DFT results

According to GGA-PBEsol, wurtzite AlAs (space group P63mc) has a volume of 22.9 Å³ per atom. Measurements on AlAs (F-43m) find a volume of 22.67 Å³/atom (diffraction).